First-principles data

| crystal | space group | method | V/N [Å3/atom] | measured |
|---|---|---|---|---|
| Ni6Ge2B | P-62m | DFT-r2SCAN | 10.6 | - |
| intermetallic Cs3NaPb4 | Cmcm | DFT-r2SCAN | 45.2 | volume 43.46 Å³/atom (diffraction) |
| intermetallic ThFe2Co3 | Cmmm | DFT-r2SCAN | 14.8 | - |
| Ca2Nb2O7 | P21 | DFT-r2SCAN | 12.7 | volume 12.75 Å³/atom (diffraction) |
| Mn2ZrF8·6H2O | C2/c | r2SCAN+U+rVV10 | 9.0 | - |
| tetragonal BaWO4 | - | DFT-r2SCAN | 16.8 | - |
| TaNbTc2 | Fm-3m | DFT-r2SCAN | 16.0 | - |
| intermetallic MnCo5 | Cmmm | DFT-r2SCAN | 11.4 | - |
| Ca2AgGe2 | C2/m | DFT-r2SCAN | 22.9 | - |
| SrFe2(P2O7)2 | P-1 | r2SCAN+U | 12.3 | volume 12.15 Å³/atom (298 K, diffraction) |
| Li4Ca3Si2N6 | C2/m | DFT-r2SCAN | 11.1 | - |
| zirconium iridium hydride (Zr5Ir3H) | P6_3/mcm | DFT-r2SCAN | 17.3 | - |
| Sr2OI2 | Ibam | DFT-r2SCAN | 32.2 | volume 31.09 Å³/atom (173 K, diffraction) |
| barium scandium oxide (Ba2ScO4) | I4/mmm | DFT-r2SCAN | 16.6 | - |
| ScIr2O6 | P42/mnm | DFT-r2SCAN | 11.1 | - |
| calcium nickel germanide (Ca3NiGe3) | C2/m | DFT-r2SCAN | 21.8 | - |
| Sr(OH)F | Pmn2_1 | DFT-r2SCAN | 14.6 | - |
| strontium bromide (SrBr2) | Pnma | DFT-r2SCAN | 35.2 | volume 37.65 Å³/atom (diffraction) |
| GdZnGe | P63/mmc | DFT-r2SCAN | 20.6 | - |
| scandium silicide (ScSi) | Fm-3m | DFT-r2SCAN | 20.5 | - |
| intermetallic Ni4Cd | I4/m | DFT-r2SCAN | 12.2 | - |
| scandium nickel phosphide (Sc2Ni3P4) | P-4m2 | DFT-r2SCAN | 13.9 | - |
| Ag2HgSiSeS3 | Pmn2_1 | DFT-r2SCAN | 23.1 | - |
| beta-ZnP2 | P21/c | DFT-r2SCAN | 19.6 | ZnP2 (P43212): volume 19.82 Å³/atom (diffraction) |
| GaSiAs | Imm2 | r2SCAN+rVV10 | 21.7 | - |
| molybdenum oxide (MoO3) | R3m | DFT-r2SCAN | 14.2 | MoO3 (Pnma): volume 12.69 Å³/atom (diffraction) |
| Ga4Ge3O12 | P-1 | r2SCAN+rVV10 | 9.5 | - |
| magnesium vanadium chloride (Mg2VCl6) | C2/m | r2SCAN+U+rVV10 | 22.0 | - |
| Li4Fe3AlO8 | R-3m | r2SCAN+U | 8.9 | - |
| K3FeAs2O6 | P-3m1 | DFT-HSE06 | 15.7 | - |
| Co2MnSi | Imm2 | DFT-r2SCAN | 11.3 | Co2MnSi (Fm-3m): volume 11.09 Å³/atom (diffraction) |
| Zn2Si2AsP3 | C2 | DFT-r2SCAN | 19.5 | - |